Crystal	Space group	Case	Theory	Remark	Result	measured
post-perovskite CaIrO<sub>3</sub>	-	-	r2SCAN, at 300 K with vibrations	-	atomic volume 11.4 Å³/atom	volume 11.30 Å³/atom (100 K, diffraction)
rocksalt ZrC	-	-	rVV10	-	bulk modulus 216 GPa	bulk modulus 223 GPa (rock salt, single crystal, from measured single-crystal elastic constants)
Fe3Al2Si4	Cmcm	-	LAK	-	atomic volume 12.6 Å³/atom	volume 12.81 Å³/atom (293 K, diffraction)
CuAl<sub>2</sub>O<sub>4</sub> spinel	-	r2SCAN-optimized structure	RPA	-	ΔE<sub>f</sub> -2.59 eV atom⁻¹	formation enthalpy -1824 kJ/mol (powder, DSC of the reaction with CO)
mullite-type Bi<sub>2</sub>Fe<sub>4</sub>O<sub>9</sub>	-	-	r2SCAN+rVV10	-	ΔE<sub>f</sub> -1.59 eV atom⁻¹	-
α-Tb	-	-	r2SCAN0	4f moments left out	local spin moment on Tb 0.44 μB	ordered moment 9.5 μB (hcp, for Tb, neutron diffraction)
Tl<sub>2</sub>Te<sub>3</sub>	Cc	-	PBEsol	-	a 11.761 Å; b-axis lattice constant 6.635 Å; c 10.121 Å; β 122.32 deg	-
geversite (PtSb<sub>2</sub>)	-	-	AM05	-	v<sub>L</sub> 4.34 km s⁻¹; transverse sound velocity 2.41 km s⁻¹; Debye temp. 281 K	Debye temperature 330 K (pyrite, single crystal, 0 K, calorimetric, approximate)